Relaxed structures from a DFT study of Mo on Al's site in AlAs (F-43m)

They can include metastable forms and reference structures, such as a clean host or a free molecule. Learned potentials proposed many of the starting structures, and made any amorphous part.

A periodic cell (Al63As64Mo, atomic moments summing to 2.3 μB), relaxed in r2SCAN:
128
Lattice="-11.3574 0 11.3574 0 11.3574 11.3574 -11.3574 11.3574 0" pbc="T T T"
Al -5.678 5.679 -0.001
Al -2.843 0.007 2.844
Al -8.52 5.684 2.838
Al -2.832 5.66 2.833
Al -11.344 14.187 2.849
Al -11.343 8.528 2.853
Al -8.464 11.339 2.895
As -4.26 4.255 4.26
As -7.097 7.101 4.26
As -9.927 9.938 4.278
As -12.774 12.776 4.263
Al -5.679 0.009 5.678
Al -11.359 5.68 5.678
Al -5.678 5.678 5.679
Al -14.19 8.517 5.681
Al -8.517 8.509 5.692
Al -11.353 11.357 5.687
Al -5.679 11.352 5.678
Al -14.192 14.199 5.681
As -7.098 4.255 7.097
As -9.939 7.088 7.106
As -4.26 7.101 7.098
As -12.775 9.939 7.103
As -7.098 9.935 7.098
As -15.615 12.782 7.101
As -9.935 12.783 7.102
As -12.776 15.622 7.101
Al -8.516 0.008 8.512
Al -8.525 5.66 8.524
Al -2.836 5.686 8.521
Al -17.035 8.518 8.525
Al -11.357 8.513 8.52
Al -5.688 8.511 8.518
Al -2.893 11.346 8.462
Al -14.194 11.36 8.521
Al -8.516 11.357 8.517
Al -17.035 14.199 8.523
Al -11.355 14.201 8.521
As -9.946 4.233 9.941
As -12.777 7.091 9.938
As -7.107 7.089 9.937
As -15.613 9.94 9.94
As -9.938 9.939 9.936
As -4.272 9.94 9.927
As -18.453 12.775 9.941
As -12.775 12.782 9.94
As -7.1 12.784 9.934
As -15.613 15.622 9.938
As -9.939 15.626 9.939
As -12.776 18.47 9.938
Mo -11.369 0.082 11.346
Al -2.844 8.536 11.348
Al -2.854 14.192 11.34
Al -11.358 5.665 11.356
Al -5.681 5.678 11.357
Al -19.865 8.53 11.372
Al -14.195 8.513 11.358
Al -8.521 8.514 11.355
Al -17.03 11.357 11.362
Al -11.357 11.357 11.357
Al -5.685 11.358 11.352
Al -19.87 14.185 11.37
Al -14.195 14.201 11.359
Al -8.519 14.201 11.356
Al -11.357 17.046 11.358
As -12.772 4.233 12.77
As -15.608 7.089 12.777
As -9.94 7.092 12.774
As -18.439 9.937 12.789
As -12.779 9.939 12.777
As -7.103 9.94 12.773
As -15.614 12.783 12.779
As -9.94 12.783 12.775
As -4.262 12.776 12.772
As -18.452 15.617 12.782
As -12.776 15.626 12.776
As -7.101 15.622 12.776
As -15.615 18.461 12.77
As -9.937 18.467 12.779
As -12.766 21.298 12.784
As -21.216 12.747 12.86
Al -8.517 5.679 14.198
Al -17.023 8.509 14.198
Al -11.359 8.514 14.193
Al -5.681 8.519 14.19
Al -14.199 11.357 14.198
Al -8.521 11.361 14.193
Al -17.035 14.193 14.205
Al -11.359 14.201 14.195
Al -5.68 14.199 14.191
Al -14.194 17.045 14.195
As -12.777 7.089 15.608
As -15.616 9.935 15.617
As -9.94 9.94 15.611
As -18.429 12.78 15.643
As -12.782 12.784 15.613
As -7.1 12.783 15.613
As -21.289 15.618 15.622
As -15.614 15.625 15.61
As -9.939 15.622 15.614
As -18.454 18.459 15.617
As -12.771 18.459 15.616
As -15.62 21.293 15.62
Al -11.356 5.679 17.035
Al -14.196 8.51 17.026
Al -8.524 8.518 17.033
Al -11.363 11.358 17.027
Al -19.866 14.194 17.039
Al -14.207 14.197 17.034
Al -8.523 14.199 17.033
Al -17.036 17.035 17.036
As -12.787 9.94 18.44
As -15.646 12.781 18.426
As -12.784 15.624 18.444
As -9.942 12.777 18.45
As -18.46 15.625 18.46
As -21.301 18.461 18.458
As -15.62 18.461 18.454
As -18.454 21.293 18.452
Al -11.367 8.535 19.869
Al -17.037 14.196 19.866
Al -11.375 14.194 19.856
Al -19.876 17.045 19.879
Al -14.2 17.036 19.871
As -12.871 12.777 21.196
As -15.626 15.623 21.289
As -18.456 18.46 21.303
As -21.292 21.298 21.303

A periodic cell (Al26As27Mo, charge +1, atomic moments summing to 1.7 μB), relaxed in r2SCAN:
54
Lattice="-8.5181 0 8.5181 0 8.5181 8.5181 -8.5181 8.5181 0" pbc="T T T"
Al -2.843 2.849 0.037
Al -5.643 5.648 0.028
Al -5.684 2.847 2.838
Al -0.038 2.853 2.844
Al -2.862 0.05 2.86
Al -8.495 5.647 2.876
Al -2.851 5.682 2.85
Al -5.661 8.511 2.858
As -4.258 4.253 4.26
As -7.098 7.107 4.262
As -9.932 9.941 4.274
Al -0.03 5.65 5.644
Al -5.658 0.049 5.657
Al -8.486 2.849 5.677
Al -11.349 5.684 5.688
Al -5.67 5.681 5.666
Al -8.517 8.512 5.688
Al -2.853 8.51 5.667
Al -5.687 11.35 5.687
Al -11.353 11.362 5.682
As -7.094 4.283 7.092
As -9.936 7.099 7.102
As -4.267 7.106 7.094
As -12.762 9.942 7.103
As -7.1 9.935 7.101
As -9.931 12.776 7.105
Al -5.673 2.853 8.48
Al -8.518 5.684 8.518
Al -2.875 5.65 8.487
Al -11.349 8.512 8.519
Al -5.688 8.512 8.518
Al -8.518 11.344 8.519
Mo -8.511 16.967 8.526
As -9.945 4.284 9.943
As -12.773 7.108 9.941
As -7.101 7.099 9.935
As -15.627 9.946 9.926
As -9.937 9.935 9.936
As -4.278 9.944 9.934
As -12.791 12.765 9.947
As -7.106 12.778 9.931
As -9.976 15.588 9.971
Al -8.518 8.512 11.349
Al -5.688 5.685 11.35
Al -11.35 11.349 11.351
As -9.942 7.108 12.773
As -7.105 9.943 12.763
As -12.775 9.96 12.78
As -15.61 12.765 12.764
As -9.948 12.763 12.794
As -12.777 15.618 12.777
As -9.921 9.937 15.637
As -12.762 12.762 15.609
As -15.582 15.588 15.582

A periodic cell (Al26As27Mo, charge +2, net moment 1 μB), relaxed in HSE06 with forces of up to 0.16 eV/Å left:
54
Lattice="-8.5181 0 8.5181 0 8.5181 8.5181 -8.5181 8.5181 0" pbc="T T T"
Al -2.847 2.865 0.065
Al -5.631 5.638 0.06
Al -2.875 0.068 2.881
Al -5.68 2.85 2.851
Al -0.048 2.868 2.872
Al -8.478 5.66 2.864
Al -2.841 5.68 2.851
Al -5.663 8.489 2.865
As -4.258 4.265 4.26
As -7.105 7.11 4.267
As -9.921 9.935 4.281
Al -5.646 0.067 5.641
Al -8.473 2.866 5.647
Al -2.836 2.848 5.668
Al -11.345 5.687 5.698
Al -5.677 5.68 5.667
Al -0.044 5.657 5.651
Al -8.512 8.515 5.705
Al -2.851 8.489 5.653
Al -5.679 11.346 5.699
As -7.113 4.283 7.094
As -9.94 7.107 7.105
As -4.272 7.112 7.088
As -12.757 9.941 7.1
As -7.097 9.942 7.104
As -9.929 12.766 7.1
Al -5.667 2.867 8.453
Al -2.886 5.64 8.455
Al -8.518 5.702 8.518
Al -11.347 8.518 8.523
Al -5.688 8.519 8.514
Al -8.516 11.342 8.519
Mo -8.505 16.954 8.527
As -9.924 4.285 9.942
As -12.764 7.11 9.947
As -7.096 7.108 9.931
As -15.652 9.922 9.869
As -9.938 9.942 9.931
As -4.278 9.942 9.937
As -12.792 12.77 9.937
As -7.106 12.768 9.938
As -9.996 15.627 9.92
Al -5.691 5.688 11.34
Al -8.523 8.516 11.331
Al -11.355 11.346 11.337
As -9.931 7.111 12.767
As -7.115 9.936 12.756
As -12.775 9.958 12.778
As -15.596 12.775 12.782
As -9.958 12.775 12.773
As -12.778 15.604 12.779
As -12.759 12.767 15.618
As -15.566 15.618 15.629
As -9.892 9.901 15.706

A periodic cell (Al26As27Mo, charge -1), relaxed in HSE06:
54
Lattice="-8.5181 0 8.5181 0 8.5181 8.5181 -8.5181 8.5181 0" pbc="T T T"
As -7.097 7.099 4.248
As -4.259 4.262 4.261
As -9.94 9.939 4.252
Al -5.681 5.687 5.681
Al -8.517 8.515 5.667
Al -11.354 11.349 5.682
As -7.093 4.26 7.095
As -9.939 7.101 7.097
As -4.25 7.098 7.098
As -12.784 9.94 7.096
As -7.097 9.938 7.098
As -9.94 12.781 7.096
Mo -8.524 0.021 8.515
Al -8.516 5.672 8.518
Al -11.368 8.516 8.519
Al -5.667 8.516 8.52
Al -14.206 11.343 8.533
Al -8.516 11.365 8.519
Al -11.344 14.2 8.537
As -9.94 4.263 9.943
As -12.788 7.099 9.939
As -7.096 7.1 9.941
As -15.61 9.931 9.944
As -9.937 9.939 9.938
As -4.253 9.94 9.943
As -12.782 12.778 9.927
As -7.094 12.782 9.942
As -9.908 15.619 9.916
Al -17.02 11.343 11.348
Al -11.334 17.012 11.337
Al -11.355 5.687 11.356
Al -14.192 8.541 11.361
Al -8.516 8.517 11.37
Al -11.359 11.367 11.357
Al -5.68 11.35 11.356
Al -14.189 14.196 11.365
Al -8.538 14.194 11.351
As -9.937 7.098 12.787
As -7.093 9.94 12.786
As -12.776 9.956 12.78
As -15.627 12.779 12.771
As -9.935 12.776 12.784
As -12.776 15.643 12.776
Al -11.359 8.538 14.196
Al -8.532 11.348 14.204
Al -14.197 11.368 14.196
Al -17.015 14.199 14.212
Al -11.364 14.197 14.19
Al -14.215 17.01 14.219
As -9.95 9.944 15.602
As -12.768 12.775 15.622
As -15.639 15.622 15.647
Al -11.348 11.346 17.025
Al -14.204 14.194 17.017

A periodic cell (Al26As27Mo, charge +3), relaxed in HSE06 with forces of up to 0.21 eV/Å left:
54
Lattice="-8.5181 0 8.5181 0 8.5181 8.5181 -8.5181 8.5181 0" pbc="T T T"
Al -2.89 2.896 0.084
Al -5.635 5.64 0.07
Al -5.673 2.854 2.846
Al -2.847 5.673 2.849
Al -2.89 0.087 2.893
Al -0.077 2.89 2.886
Al -8.454 5.641 2.883
Al -5.641 8.459 2.878
As -4.257 4.261 4.259
As -7.099 7.105 4.278
As -9.922 9.93 4.289
Al -5.625 0.088 5.626
Al -8.44 2.892 5.632
Al -0.069 5.638 5.633
Al -2.882 8.454 5.637
Al -2.842 2.852 5.674
Al -11.339 5.697 5.697
Al -5.669 5.671 5.67
Al -8.508 8.512 5.708
Al -5.697 11.344 5.697
As -7.111 4.288 7.11
As -9.935 7.108 7.101
As -4.28 7.109 7.102
As -12.745 9.929 7.112
As -7.102 9.941 7.101
As -9.925 12.757 7.107
Al -5.629 2.892 8.434
Al -2.885 5.635 8.444
Al -8.518 5.715 8.519
Al -11.327 8.512 8.528
Al -5.709 8.515 8.51
Al -8.515 11.331 8.521
Mo -8.504 16.949 8.531
As -15.698 9.906 9.844
As -9.925 4.288 9.927
As -12.758 7.107 9.938
As -7.101 7.108 9.935
As -9.935 9.942 9.935
As -4.287 9.929 9.925
As -7.107 12.761 9.932
As -9.958 15.644 9.936
As -12.78 12.777 9.956
Al -5.697 5.696 11.339
Al -8.526 8.515 11.327
Al -11.34 11.344 11.339
As -7.113 9.93 12.749
As -9.934 7.109 12.758
As -12.777 9.971 12.778
As -15.598 12.777 12.774
As -9.958 12.776 12.781
As -12.777 15.6 12.777
As -12.775 12.778 15.596
As -15.609 15.646 15.603
As -9.834 9.873 15.733

A periodic cell (Al26As27Mo, charge -3), relaxed in HSE06:
54
Lattice="-8.5181 0 8.5181 0 8.5181 8.5181 -8.5181 8.5181 0" pbc="T T T"
Al -2.855 2.837 0.031
As -7.101 7.086 4.228
As -9.943 9.928 4.246
As -4.263 4.248 4.255
Al -8.479 2.838 5.66
Al -5.696 5.669 5.682
Al -2.83 8.405 5.685
Al -8.513 8.502 5.658
Al -11.357 11.332 5.684
As -7.075 4.238 7.111
As -4.264 7.042 7.12
As -9.934 7.085 7.104
As -12.798 9.927 7.095
As -7.089 9.925 7.1
As -9.944 12.773 7.092
Al -8.511 5.646 8.527
Al -11.381 8.504 8.523
Al -5.662 8.495 8.524
Al -8.515 11.363 8.521
Al -14.233 11.287 8.592
Al -11.297 14.211 8.585
As -9.814 15.705 9.808
As -12.814 7.089 9.934
As -15.705 9.816 9.857
As -9.937 9.926 9.946
As -12.769 12.753 9.939
As -7.094 12.785 9.945
As -9.927 4.236 9.962
As -7.084 7.073 9.952
As -4.244 9.912 9.96
Al -11.359 5.671 11.337
Al -14.246 8.567 11.315
Al -16.966 11.288 11.327
Al -8.577 14.238 11.294
Al -11.289 16.946 11.311
Al -8.512 8.496 11.372
Al -11.363 11.341 11.4
Al -5.684 11.325 11.351
Al -14.171 14.156 11.383
As -9.917 7.041 12.767
As -12.778 9.88 12.775
As -7.076 9.912 12.787
As -15.612 12.753 12.783
As -9.914 12.794 12.765
As -12.77 15.625 12.787
Al -14.156 11.34 14.19
Al -11.361 14.159 14.196
Al -16.971 14.208 14.251
Al -14.252 16.946 14.265
As -10.202 10.145 15.341
As -12.793 12.794 15.645
As -15.761 15.706 15.736
Mo -8.776 8.788 16.785
Al -14.27 14.241 16.976

A periodic cell (Al26As27Mo, charge -2, net moment 3 μB), relaxed in HSE06 with forces of up to 0.11 eV/Å left:
54
Lattice="-8.5181 0 8.5181 0 8.5181 8.5181 -8.5181 8.5181 0" pbc="T T T"
As -7.108 7.086 4.237
As -9.94 9.932 4.229
As -4.259 4.252 4.259
Al -8.534 2.852 5.683
Al -5.677 5.694 5.681
Al -8.516 8.516 5.659
Al -11.365 11.315 5.674
Al -8.498 14.176 5.714
As -7.094 4.277 7.096
As -9.947 7.11 7.091
As -4.232 7.088 7.11
As -12.814 9.93 7.096
As -7.083 9.937 7.088
As -9.946 12.745 7.089
Mo -8.52 0.158 8.517
Al -11.345 2.848 8.499
Al -8.518 5.689 8.518
Al -11.381 8.516 8.519
Al -5.654 8.517 8.52
Al -8.516 11.345 8.52
Al -14.208 11.364 8.539
Al -11.314 14.178 8.541
Al -5.721 14.179 8.493
As -9.94 4.277 9.942
As -12.806 7.088 9.927
As -7.088 7.108 9.946
As -9.951 9.936 9.95
As -4.222 9.931 9.942
As -7.088 12.749 9.948
As -12.781 12.793 9.933
As -9.843 15.57 9.852
As -15.542 10.025 10.026
Al -14.209 8.531 11.35
Al -8.54 14.177 11.323
Al -11.278 16.96 11.286
Al -8.502 2.851 11.354
Al -11.359 5.694 11.355
Al -8.517 8.517 11.378
Al -5.671 11.315 11.363
Al -11.373 11.367 11.376
Al -14.178 14.201 11.374
As -9.927 7.086 12.797
As -12.775 9.916 12.779
As -7.095 9.932 12.807
As -15.617 12.796 12.772
As -9.937 12.795 12.782
As -12.775 15.674 12.779
Al -11.341 8.53 14.207
Al -14.178 11.368 14.18
Al -11.373 14.198 14.183
Al -14.275 16.959 14.269
As -10.015 10.03 15.527
As -12.772 12.793 15.621
As -15.712 15.57 15.702

A periodic cell (Al26As27Mo, charge -2, net moment 5 μB), relaxed in HSE06:
54
Lattice="-8.5181 0 8.5181 0 8.5181 8.5181 -8.5181 8.5181 0" pbc="T T T"
As -7.101 7.095 4.245
As -4.259 4.267 4.259
As -9.938 9.941 4.25
Al -5.689 5.685 5.689
Al -8.515 8.515 5.668
Al -11.353 11.351 5.684
As -7.098 4.249 7.098
As -9.938 7.099 7.098
As -4.245 7.094 7.1
As -12.788 9.94 7.097
As -7.098 9.943 7.098
As -9.94 12.789 7.095
Mo -8.514 0.062 8.522
Al -8.518 5.666 8.518
Al -11.37 8.515 8.52
Al -5.666 8.515 8.516
Al -14.212 11.342 8.549
Al -8.518 11.372 8.518
Al -11.338 14.207 8.552
As -9.937 4.249 9.939
As -12.792 7.095 9.935
As -7.098 7.099 9.938
As -9.938 9.943 9.938
As -4.248 9.94 9.94
As -12.779 12.78 9.924
As -7.097 12.791 9.94
As -15.539 10 10.018
As -9.967 15.577 9.969
Al -11.348 5.685 11.347
Al -17.005 11.342 11.345
Al -8.552 14.207 11.341
Al -11.337 17.002 11.341
Al -14.202 8.544 11.353
Al -8.521 8.515 11.369
Al -11.367 11.366 11.371
Al -5.683 11.352 11.352
Al -14.191 14.182 11.364
As -9.936 7.094 12.79
As -12.775 9.929 12.779
As -7.097 9.94 12.785
As -15.629 12.78 12.776
As -9.923 12.778 12.781
As -12.777 15.626 12.777
Al -11.348 8.544 14.205
Al -8.549 11.338 14.213
Al -14.183 11.366 14.187
Al -17.002 14.207 14.215
Al -11.363 14.18 14.191
Al -14.216 17.002 14.214
As -10.01 9.996 15.541
As -12.772 12.778 15.632
As -15.587 15.577 15.586
Al -11.339 11.338 17.005
Al -14.214 14.207 17.001

A periodic cell (Al26As27Mo, charge -1, net moment 2 μB), relaxed in HSE06:
54
Lattice="-8.5181 0 8.5181 0 8.5181 8.5181 -8.5181 8.5181 0" pbc="T T T"
Al -2.831 5.663 2.831
Al -8.497 11.343 2.85
Al -5.646 8.499 2.873
As -4.257 4.247 4.261
As -7.098 7.087 4.265
As -9.939 9.932 4.251
Al -5.685 5.663 5.69
Al -8.516 8.515 5.676
Al -2.867 8.497 5.65
Al -11.349 11.342 5.683
As -7.099 4.232 7.103
As -9.938 7.095 7.101
As -4.26 7.083 7.104
As -12.786 9.934 7.093
As -7.093 9.942 7.098
As -9.938 12.781 7.096
Mo -8.527 0.189 8.504
Al -8.517 5.659 8.518
Al -11.364 8.517 8.52
Al -5.67 8.514 8.52
Al -14.191 11.336 8.545
Al -2.855 11.345 8.494
Al -8.515 11.366 8.52
Al -11.321 14.216 8.54
As -9.936 4.233 9.934
As -12.774 7.086 9.936
As -7.097 7.093 9.937
As -9.94 9.943 9.941
As -4.248 9.932 9.947
As -12.772 12.79 9.929
As -7.096 12.782 9.945
As -9.86 15.651 9.87
As -15.535 9.927 10.034
Al -8.534 14.22 11.331
Al -11.316 16.991 11.323
Al -8.517 8.514 11.362
Al -5.682 11.342 11.356
Al -11.363 11.365 11.365
Al -14.187 14.194 11.366
As -9.934 7.086 12.773
As -12.774 9.939 12.78
As -7.094 9.931 12.786
As -15.622 12.793 12.784
As -9.932 12.797 12.768
As -12.778 15.645 12.777
Al -8.538 11.35 14.179
Al -14.187 11.365 14.193
Al -17.019 14.217 14.227
Al -11.364 14.197 14.188
Al -14.235 16.992 14.234
As -10.04 9.964 15.504
As -12.783 12.798 15.623
As -15.685 15.646 15.689
Al -14.228 14.214 17.021

A periodic cell (Al26As27Mo, charge -1, net moment 4 μB), relaxed in HSE06:
54
Lattice="-8.5181 0 8.5181 0 8.5181 8.5181 -8.5181 8.5181 0" pbc="T T T"
As -7.096 7.099 4.248
As -9.929 9.941 4.246
As -4.259 4.262 4.259
Al -5.678 5.686 5.683
Al -8.512 8.515 5.669
Al -11.364 11.337 5.675
Al -8.517 14.185 5.679
As -7.098 4.265 7.098
As -9.937 7.108 7.099
As -4.243 7.101 7.096
As -12.795 9.939 7.108
As -7.095 9.939 7.098
As -9.945 12.764 7.09
Mo -8.516 0.013 8.52
Al -8.517 5.679 8.519
Al -11.369 8.514 8.523
Al -5.665 8.515 8.514
Al -14.205 11.369 8.546
Al -8.517 11.357 8.519
Al -11.35 14.188 8.521
Al -5.686 14.189 8.513
As -9.938 4.265 9.939
As -12.794 7.101 9.94
As -7.097 7.108 9.938
As -9.94 9.939 9.939
As -4.24 9.941 9.929
As -12.773 12.786 9.937
As -7.09 12.766 9.946
As -9.939 15.549 9.947
As -15.563 10.001 10
Al -11.332 17.019 11.335
Al -11.357 5.687 11.354
Al -14.207 8.543 11.353
Al -8.521 8.516 11.368
Al -5.672 11.338 11.361
Al -17.011 11.371 11.355
Al -11.365 11.356 11.369
Al -14.194 14.195 11.359
Al -8.52 14.185 11.356
As -9.94 7.099 12.787
As -12.775 9.927 12.779
As -7.106 9.942 12.792
As -15.616 12.786 12.779
As -9.937 12.786 12.777
As -12.776 15.632 12.778
Al -11.343 8.544 14.205
Al -14.186 11.356 14.188
Al -8.544 11.372 14.201
Al -11.358 14.194 14.198
Al -14.222 17.018 14.219
As -9.988 10.002 15.557
As -12.779 12.785 15.619
As -15.616 15.549 15.606
Al -11.347 11.369 17.008

A periodic cell (Al26As27Mo, net moment 1 μB), relaxed in HSE06 with forces of up to 0.12 eV/Å left:
54
Lattice="-8.5181 0 8.5181 0 8.5181 8.5181 -8.5181 8.5181 0" pbc="T T T"
Al -2.841 0.015 2.836
Al -0.015 2.845 2.836
Al -8.513 5.679 2.839
As -4.264 4.268 4.258
As -7.1 7.112 4.25
As -9.938 9.944 4.259
Al -5.685 0.013 5.676
Al -8.517 2.842 5.68
Al -2.838 2.845 5.676
Al -11.356 5.682 5.674
Al -5.684 5.692 5.674
Al -0.011 5.681 5.672
Al -8.518 8.522 5.678
As -7.1 4.273 7.09
As -9.943 7.107 7.095
As -4.262 7.111 7.091
As -12.778 9.95 7.091
As -7.098 9.947 7.096
As -9.94 12.786 7.097
Al -11.347 2.839 8.518
Al -5.693 2.838 8.508
Al -14.181 5.668 8.519
Al -8.52 5.685 8.514
Al -2.857 5.672 8.509
Al -11.363 8.525 8.515
Al -5.678 8.523 8.517
Al -8.52 11.362 8.516
Mo -8.519 17.014 8.518
As -9.942 4.276 9.937
As -12.777 7.107 9.938
As -7.101 7.107 9.937
As -15.626 9.94 9.942
As -9.942 9.947 9.935
As -4.262 9.951 9.934
As -12.794 12.775 9.928
As -7.1 12.785 9.934
As -9.954 15.611 9.932
Al -11.359 5.689 11.359
Al -5.682 5.685 11.356
Al -14.19 8.531 11.359
Al -8.521 8.524 11.357
Al -11.361 11.366 11.352
Al -5.683 11.362 11.354
As -9.943 7.112 12.779
As -7.104 9.949 12.774
As -12.781 9.957 12.772
As -15.623 12.78 12.772
As -9.934 12.779 12.775
As -12.778 15.635 12.776
Al -11.367 8.535 14.187
Al -14.197 11.366 14.197
As -9.937 9.936 15.612
As -12.764 12.775 15.618
As -15.606 15.608 15.62

A periodic cell (Al26As27Mo, net moment 3 μB), relaxed in HSE06:
54
Lattice="-8.5181 0 8.5181 0 8.5181 8.5181 -8.5181 8.5181 0" pbc="T T T"
Al -2.849 0.024 2.843
Al -5.682 2.849 2.834
Al -8.513 11.351 2.843
Al -8.509 5.687 2.85
Al -5.644 8.503 2.873
As -4.264 4.272 4.257
As -7.094 7.104 4.269
As -9.941 9.948 4.264
Al -2.877 8.511 5.641
Al -5.676 0.024 5.67
Al -2.84 2.855 5.677
Al -11.355 5.677 5.678
Al -5.694 5.67 5.69
Al -8.518 8.523 5.68
As -7.113 4.242 7.103
As -9.943 7.107 7.096
As -4.273 7.107 7.09
As -12.773 9.95 7.093
As -7.102 9.954 7.095
As -9.94 12.797 7.096
Mo -8.526 0.054 8.511
Al -14.185 5.688 8.529
Al -8.521 5.681 8.513
Al -2.852 5.693 8.506
Al -11.358 8.525 8.518
Al -5.686 8.524 8.513
Al -14.198 11.348 8.522
Al -8.52 11.372 8.516
As -9.93 4.245 9.923
As -12.763 7.102 9.943
As -7.101 7.105 9.935
As -4.266 9.948 9.931
As -9.94 9.953 9.934
As -12.781 12.784 9.931
As -7.1 12.794 9.937
As -15.546 9.919 10.014
As -9.947 15.612 9.957
Al -11.344 5.668 11.346
Al -5.684 5.68 11.353
Al -8.522 8.525 11.351
Al -11.362 11.362 11.359
As -9.944 7.107 12.764
As -7.103 9.95 12.769
As -12.781 9.95 12.773
As -15.621 12.785 12.776
As -9.938 12.787 12.77
As -12.779 15.624 12.776
Al -8.529 5.691 14.184
Al -14.193 11.363 14.193
Al -8.537 11.355 14.183
As -10.026 9.945 15.523
As -12.781 12.788 15.619
As -15.598 15.611 15.606
Al -11.365 11.354 17.019

A periodic cell (Al26As27Mo, charge +2, net moment 1 μB), relaxed in DD-RSH-CAM with forces of up to 0.12 eV/Å left:
54
Lattice="-8.5181 0 8.5181 0 8.5181 8.5181 -8.5181 8.5181 0" pbc="T T T"
Al -2.843 2.867 0.06
Al -5.634 5.64 0.056
Al -2.843 5.681 2.849
Al -2.873 0.063 2.88
Al -5.68 2.85 2.851
Al -0.044 2.867 2.871
Al -8.48 5.661 2.862
Al -5.664 8.492 2.867
As -4.258 4.265 4.26
As -7.104 7.108 4.269
As -9.922 9.934 4.281
Al -5.648 0.063 5.642
Al -8.476 2.867 5.647
Al -2.85 8.492 5.649
Al -2.836 2.848 5.668
Al -11.346 5.688 5.697
Al -5.675 5.681 5.668
Al -0.042 5.657 5.652
Al -8.512 8.514 5.704
Al -5.678 11.347 5.7
As -7.113 4.284 7.094
As -9.941 7.108 7.105
As -4.268 7.113 7.089
As -12.761 9.941 7.102
As -7.098 9.942 7.104
As -9.93 12.766 7.1
Al -5.671 2.867 8.458
Al -2.882 5.642 8.46
Al -8.518 5.702 8.519
Al -11.348 8.518 8.523
Al -5.687 8.52 8.513
Al -8.517 11.343 8.519
Mo -8.504 16.952 8.528
As -9.924 4.286 9.943
As -12.768 7.111 9.946
As -7.094 7.108 9.93
As -15.646 9.919 9.875
As -9.938 9.942 9.931
As -4.274 9.942 9.935
As -12.792 12.771 9.937
As -7.105 12.767 9.938
As -9.997 15.625 9.925
Al -5.69 5.688 11.341
Al -8.523 8.515 11.331
Al -11.356 11.347 11.335
As -9.931 7.109 12.765
As -7.115 9.935 12.756
As -12.775 9.96 12.778
As -15.596 12.774 12.782
As -9.96 12.775 12.773
As -12.778 15.605 12.779
As -12.759 12.768 15.617
As -15.565 15.615 15.624
As -9.899 9.897 15.702

A periodic cell (Al26As27Mo, charge -1), relaxed in DD-RSH-CAM:
54
Lattice="-8.5181 0 8.5181 0 8.5181 8.5181 -8.5181 8.5181 0" pbc="T T T"
As -7.096 7.099 4.247
As -4.259 4.262 4.261
As -9.939 9.941 4.252
Al -5.682 5.687 5.681
Al -8.516 8.515 5.667
Al -11.354 11.349 5.682
As -7.093 4.26 7.094
As -9.939 7.101 7.097
As -4.25 7.099 7.097
As -12.784 9.941 7.097
As -7.097 9.938 7.098
As -9.94 12.782 7.096
Mo -8.524 0.01 8.517
Al -8.516 5.671 8.518
Al -11.368 8.516 8.519
Al -5.667 8.516 8.519
Al -14.208 11.343 8.536
Al -8.516 11.365 8.519
Al -11.344 14.201 8.537
As -9.94 4.262 9.943
As -12.788 7.1 9.94
As -7.096 7.1 9.941
As -15.612 9.929 9.942
As -9.937 9.939 9.938
As -4.252 9.941 9.942
As -12.781 12.778 9.926
As -7.094 12.783 9.942
As -9.914 15.62 9.922
Al -17.018 11.343 11.346
Al -11.337 17.014 11.339
Al -11.355 5.687 11.356
Al -14.193 8.544 11.36
Al -8.516 8.517 11.37
Al -11.359 11.366 11.357
Al -5.681 11.35 11.356
Al -14.189 14.194 11.364
Al -8.538 14.195 11.352
As -9.938 7.099 12.788
As -7.094 9.941 12.786
As -12.776 9.955 12.779
As -15.627 12.779 12.772
As -9.933 12.776 12.782
As -12.776 15.642 12.776
Al -11.358 8.541 14.197
Al -8.535 11.348 14.206
Al -14.197 11.367 14.195
Al -17.016 14.201 14.211
Al -11.364 14.195 14.19
Al -14.213 17.013 14.216
As -9.947 9.941 15.605
As -12.77 12.775 15.623
As -15.634 15.623 15.641
Al -11.346 11.345 17.022
Al -14.204 14.196 17.017

A periodic cell (Al26As27Mo, charge +3), relaxed in DD-RSH-CAM:
54
Lattice="-8.5181 0 8.5181 0 8.5181 8.5181 -8.5181 8.5181 0" pbc="T T T"
Al -2.893 2.899 0.086
Al -5.63 5.636 0.068
Al -5.676 2.859 2.844
Al -2.892 0.085 2.894
Al -0.078 2.893 2.888
Al -8.455 5.636 2.888
Al -2.852 5.674 2.852
Al -5.634 8.455 2.884
As -4.257 4.257 4.261
As -7.103 7.107 4.278
As -9.924 9.931 4.287
Al -5.623 0.085 5.625
Al -8.438 2.896 5.629
Al -0.067 5.633 5.628
Al -2.888 8.449 5.63
Al -2.839 2.854 5.676
Al -11.339 5.698 5.698
Al -5.668 5.673 5.664
Al -8.511 8.513 5.708
Al -5.698 11.345 5.697
As -7.106 4.29 7.107
As -9.934 7.107 7.102
As -4.282 7.107 7.103
As -12.746 9.931 7.109
As -7.101 9.94 7.101
As -9.924 12.762 7.109
Al -5.627 2.894 8.435
Al -2.89 5.631 8.446
Al -8.518 5.711 8.518
Al -11.329 8.514 8.525
Al -5.707 8.515 8.513
Al -8.516 11.331 8.52
Mo -8.502 16.953 8.534
As -9.928 4.291 9.931
As -12.756 7.107 9.935
As -7.102 7.108 9.934
As -15.689 9.91 9.854
As -9.935 9.94 9.935
As -4.288 9.931 9.929
As -7.109 12.764 9.928
As -9.96 15.638 9.941
As -12.782 12.776 9.96
Al -5.697 5.697 11.339
Al -8.524 8.515 11.329
Al -11.34 11.345 11.338
As -7.109 9.932 12.75
As -9.932 7.108 12.756
As -12.776 9.979 12.778
As -15.593 12.776 12.771
As -9.964 12.775 12.783
As -12.777 15.597 12.777
As -12.772 12.776 15.591
As -15.606 15.639 15.6
As -9.842 9.878 15.725
